Task: estimate the r²SCAN result for Ce1 Te6 Tl9 (I4/m, #87).
Answer: largest local moment 1.05 μB, magnetic polarization J 0.02 T and energy of the lowest non-ferromagnetic order relative to the ferromagnetic state 0.0 meV per magnetic atom

Task: estimate the r2SCAN+U+rVV10 result for LiMnO2 (P21).
Answer: largest local moment 3.29 μB, magnetic polarization J 0.00 T and energy of the lowest non-ferromagnetic order relative to the ferromagnetic state -63 meV per magnetic atom
Experimentally, LiMnO2 (Pmmn) has an ordered moment of 3.69 μB (for Mn, at 11 K, by neutron diffraction, on a powder).

Task: estimate the r2SCAN+rVV10 result for Bi3 La5 Ti1 (P6₃/mcm, #193).
Answer: largest local moment 2.05 μB, magnetic polarization J 0.00 T, absolute value of the spin polarization at EF 0.0 % and energy of the lowest non-ferromagnetic order relative to the ferromagnetic state -9 meV per magnetic atom

Task: estimate the PBE result for CuSiO3 (Pmma).
Answer: largest local moment 0.62 μB, magnetic polarization J 0.00 T and energy of the lowest non-ferromagnetic order relative to the ferromagnetic state -28 meV per magnetic atom

Q: What does r²SCAN give for Cu1 Pu1 Sn1 (Pnma, #62)?
A: The largest local moment is 5.07 μB, the magnetic polarization J is 0.00 T, the absolute value of the spin polarization at EF is 0.0 % and the energy of the lowest non-ferromagnetic order relative to the ferromagnetic state is -32 meV per magnetic atom.

Task: estimate the r²SCAN result for B1 Mo1 O3 (R-3c, #167).
Answer: largest local moment 1.74 μB, magnetic polarization J 0.00 T and energy of the lowest non-ferromagnetic order relative to the ferromagnetic state -33.2 meV per magnetic atom

Task: estimate the r2SCAN+U result for CsPbMoF6 (F-43m).
Answer: largest local moment 1.77 μB, magnetic polarization J 0.19 T and energy of the lowest non-ferromagnetic order relative to the ferromagnetic state 0.0 meV per magnetic atom

Task: estimate the PBE result for AlB2-type gadolinium diboride.
Answer: largest local moment 6.93 μB, magnetic polarization J 0.00 T, absolute value of the spin polarization at EF 0.0 % and energy of the lowest non-ferromagnetic order relative to the ferromagnetic state -2 meV per magnetic atom

Q: What does r2SCAN+rVV10 give for MgFeBr4 (R-3m)?
A: The largest local moment is 3.55 μB and the magnetic polarization J is 0.00 T.

Q: What does r2SCAN+U give for Cu1 Lu2 O6 Ti1 (P2₁/c, #14)?
A: The largest local moment is 0.55 μB, the magnetic polarization J is 0.00 T and the energy of the lowest non-ferromagnetic order relative to the ferromagnetic state is -116 meV per magnetic atom.

Q: What does r2SCAN+U give for Fe1 O3 V1 (R32, #155)?
A: The largest local moment is 3.92 μB, the magnetic polarization J is 0.69 T and the energy of the lowest non-ferromagnetic order relative to the ferromagnetic state is -129 meV per magnetic atom.
When Fe1 O3 V1 (phase not stated) is measured, the saturation moment per atom is 0.03 μB (4.2 K, at 11 kG, weak net moment, vibrating coil magnetometer).

Q: What does r²SCAN give for Co1 Cs2 F5 (Fmm2, #42)?
A: The largest local moment is 2.95 μB, the magnetic polarization J is 0.24 T and the energy of the lowest non-ferromagnetic order relative to the ferromagnetic state is 0.0 meV per magnetic atom.

Q: What does r2SCAN+U give for O13 U5 (Pmmm, #47)?
A: The largest local moment is 0.90 μB, the magnetic polarization J is 0.00 T and the energy of the lowest non-ferromagnetic order relative to the ferromagnetic state is -13 meV per magnetic atom.

Q: What does r²SCAN give for cubic CsFe₂F₆?
A: The largest local moment is 3.77 μB, the magnetic polarization J is 0.00 T, the absolute value of the spin polarization at EF is 0.0 % and the energy of the lowest non-ferromagnetic order relative to the ferromagnetic state is -54 meV per magnetic atom.

Q: What does PBE give for lead cobalt tungstate (R3, #146)?
A: The largest local moment is 2.48 μB and the magnetic polarization J is 0.00 T.

Q: What does r2SCAN+U give for Sm2MnSbO7 (Imma) (remark: 4f moments left out; the magnetic order is undecided)?
A: The largest local moment is 3.45 μB, the magnetic polarization J is 0.00 T and the energy of the lowest non-ferromagnetic order relative to the ferromagnetic state is -1 meV per magnetic atom.

Task: estimate the r2SCAN+U result for B3 Fe1 O6 (R-3c, #167).
Answer: largest local moment 4.06 μB, magnetic polarization J 0.00 T and energy of the lowest non-ferromagnetic order relative to the ferromagnetic state -11 meV per magnetic atom

Task: estimate the r2SCAN+rVV10 result for Cr3 Cs1 K1 S4 (P1, #1) (remark: the magnetic order is undecided).
Answer: largest local moment 3.14 μB, magnetic polarization J 0.00 T and energy of the lowest non-ferromagnetic order relative to the ferromagnetic state -214 meV per magnetic atom

Q: What does PBE give for Cl6 Na3 V1 (P-31c, #163)?
A: The largest local moment is 1.70 μB, the magnetic polarization J is 0.00 T and the energy of the lowest non-ferromagnetic order relative to the ferromagnetic state is -1 meV per magnetic atom.

Task: estimate the r2SCAN+U result for Cl6 Co1 Nb1 (R-3, #148) (remark: the magnetic order is undecided).
Answer: largest local moment 2.63 μB and magnetic polarization J 0.00 T

Q: What does r2SCAN+rVV10 give for KCo2ScO4 (P-3m1)?
A: The largest local moment is 2.32 μB, the magnetic polarization J is 0.00 T and the energy of the lowest non-ferromagnetic order relative to the ferromagnetic state is -62 meV per magnetic atom.

Q: What does r²SCAN give for gadolinium orthoaluminate (R-3c, #167)?
A: The largest local moment is 6.87 μB, the magnetic polarization J is 0.00 T and the energy of the lowest non-ferromagnetic order relative to the ferromagnetic state is -2 meV per magnetic atom.
In the lab, GdAlO3 (Pnma) shows an ordered moment of 6.1 μB (for Gd, below 0.83 of the Néel temperature, neutron diffraction).

Task: estimate the r2SCAN+rVV10 result for Br4 Co1 Cu1 (P-42c, #112) (remark: the magnetic order is undecided).
Answer: largest local moment 2.61 μB, magnetic polarization J 0.00 T and energy of the lowest non-ferromagnetic order relative to the ferromagnetic state -3 meV per magnetic atom

Q: What does r²SCAN give for EuTaO2N (Pmma)?
A: The largest local moment is 6.70 μB, the magnetic polarization J is 1.24 T, the absolute value of the spin polarization at EF is 80 % and the energy of the lowest non-ferromagnetic order relative to the ferromagnetic state is 0.0 meV per magnetic atom.

Q: What does r2SCAN+U give for Cr1 Cs2 F6 V1 (I4/mmm, #139)?
A: The largest local moment is 3.12 μB, the magnetic polarization J is 0.00 T and the energy of the lowest non-ferromagnetic order relative to the ferromagnetic state is -19 meV per magnetic atom.

Task: estimate the r²SCAN result for Ir1 Ni9 Zr2 (P-4m2, #115).
Answer: largest local moment 0.80 μB, magnetic polarization J 0.27 T, absolute value of the spin polarization at EF 40 % and energy of the lowest non-ferromagnetic order relative to the ferromagnetic state 163 meV per magnetic atom

Q: What does r²SCAN give for PaRhAs (P63/mmc)?
A: The largest local moment is 0.76 μB, the magnetic polarization J is 0.19 T, the absolute value of the spin polarization at EF is 74 % and the energy of the lowest non-ferromagnetic order relative to the ferromagnetic state is 6 meV per magnetic atom.

Q: What does PBE give for Eu1 Li2 S4 Si1 (I-42m, #121)?
A: The largest local moment is 6.85 μB, the magnetic polarization J is 0.50 T and the energy of the lowest non-ferromagnetic order relative to the ferromagnetic state is 0.9 meV per magnetic atom.

Task: estimate the PBE result for B1 C1 Pu1 (Cmcm, #63).
Answer: largest local moment 3.79 μB, magnetic polarization J 0.00 T, absolute value of the spin polarization at EF 0.0 % and energy of the lowest non-ferromagnetic order relative to the ferromagnetic state -56 meV per magnetic atom

Task: estimate the r²SCAN result for Eu1 K1 Na1 O5 Ta1 (P4/nmm, #129).
Answer: largest local moment 6.03 μB, magnetic polarization J 0.00 T and energy of the lowest non-ferromagnetic order relative to the ferromagnetic state -3 meV per magnetic atom

Q: What does r²SCAN give for B2 nickel beryllide (remark: the magnetic order is undecided)?
A: The largest local moment is 0.08 μB, the magnetic polarization J is 0.05 T, the absolute value of the spin polarization at EF is 31 % and the energy of the lowest non-ferromagnetic order relative to the ferromagnetic state is 0.6 meV per magnetic atom.

Q: What does PBEsol give for Cs3 Cu1 O5 Rh1 (C2/m, #12)?
A: The largest local moment is 1.15 μB, the magnetic polarization J is 0.00 T and the energy of the lowest non-ferromagnetic order relative to the ferromagnetic state is -4 meV per magnetic atom.